Computed values

When copper aluminium ditelluride (CuAlTe2) [I-42d] is calculated with Boltzmann equation in PBEsol, the orientation-averaged κ_lat at room temperature from PBEsol is 11.7 W m-1 K-1. In the lab, it shows a thermal conductivity of 5.6 W/(m K) (300 K, less the electrons' part).

We ran Boltzmann equation in PBEsol on kyawthuite (bismuth antimonate) and found that its orientation-averaged κ_lat at room temperature from PBEsol is 6.39 W m-1 K-1.

We ran Boltzmann equation in PBEsol on La4O5S [P-3m1] (temperature: 300) and found that its orientation-averaged κ_lat at room temperature from PBEsol is 2.95 W m-1 K-1.

When chalcopyrite CdGeP2 [I-42d] is calculated with Boltzmann equation in PBEsol, the orientation-averaged κ_lat at room temperature from PBEsol is 13.4 W m-1 K-1. In experiments on it, the thermal conductivity is 11 W/(m K) (298 K).